Calculated properties

trigonal TaTi2W3 (P3m1, #156) / MACE-MPA-0 (machine-learned potential) / bulk elastic modulus: 217 GPa
PdPtNi2 (P4/mmm) / SevenNet-0 (machine-learned potential) / bulk elastic modulus: 206 GPa
MgO / LDA / bulk elastic modulus: 173 GPa [experiment: bulk modulus = 164 GPa]
CaIn2O4 (Fd-3m) / LDA / bulk elastic modulus: 140 GPa
hexagonal AgPSr (P-6m2, #187) / GGA-PBEsol / bulk elastic modulus: 64 GPa
Ca2SrWO6 (C2/m) / HSE / bulk elastic modulus: 114 GPa
cubic Ba3SnTe4 (Pm-3m, #221) / LDA / bulk elastic modulus: 37 GPa
tetragonal CuNbRu2 (P4/mmm, #123) / HISS / bulk elastic modulus: 269 GPa